First-principles data

With hybrid DFT (HSE06), we obtain for N2OSi2 (space group Cmc21) a lattice parameter a of 8.887 Å, a unit cell dimension b of 5.505 Å, a c-axis length of 4.856 Å, a ρ_calc of 2.801 g/cm^3, a mean NN distance of 1.661 Å and a mean nearest-neighbour (NN) distance of nitrogen for a coordination number of 3 of 1.723 Å. In experiments on it, a = 8.891, b = 5.478, c = 4.83 Å (diffraction, on the paper's own axes) and the density is 2.8 g/cm³ (theoretical (fully dense) density). With DFT (r2SCAN), we obtain for C54 Si2Ti a lattice parameter a of 4.777 Å, a unit cell dimension b of 8.221 Å and a c-axis length of 8.529 Å. In experiments on it, a = 4.8, b = 8.27, c = 8.55 Å (quoted from Rosenkranz and Frommeyer, on the paper's own axes). Calculations on Pd5Si2Y2 (space group P4/mmm) with DFT (r2SCAN) yield a lattice parameter a of 4.135 Å and a c-axis length of 8.974 Å. With DFT (r2SCAN), we obtain for a Rb-for-Ba substitution (Rb_Ba) in Ag2BaIn2Mg (space group C2/m) (substitution level 1/4) a lattice parameter a of 8.254 Å, a unit cell dimension b of 4.772 Å, a c-axis length of 8.207 Å, a mean dopant-site bond length (CN = 14) of 3.896 Å and a ΔV_atom/V_atom of 1.123 %. Calculations on Eu substituting for Ba in BaSi2 (space group P6/mmm) (1 in 12) with DFT-PBEsol yield a lattice parameter a of 4.087 Å, a c-axis length of 4.934 Å, a mean dopant-site bond length (CN = 12) of 3.348 Å and a ΔV_atom/V_atom of -1.359 %. Calculations on C3Ge7Si4 (space group Cm) with DFT (r2SCAN) yield a lattice parameter a of 6.305 Å, a unit cell dimension b of 3.640 Å and a c-axis length of 21.08 Å. Calculations on Au2Pd5Zn2 (space group C2/m) with DFT (r2SCAN) yield a lattice parameter a of 11.98 Å, a unit cell dimension b of 4.014 Å, a c-axis length of 6.006 Å, a ρ_calc of 12.88 g/cm^3, a mean NN distance of 2.659 Å and a cell angle beta (conventional cell) of 109.3 degrees. With DFT (r2SCAN), we obtain for a Hf-for-Y substitution (Hf_Y) in BiIrY (space group P31m) (substitution level 1/9) a lattice parameter a of 7.593 Å, a c-axis length of 4.017 Å, a mean dopant-site bond length (CN = 11) of 3.057 Å and a ΔV_atom/V_atom of -0.699 %.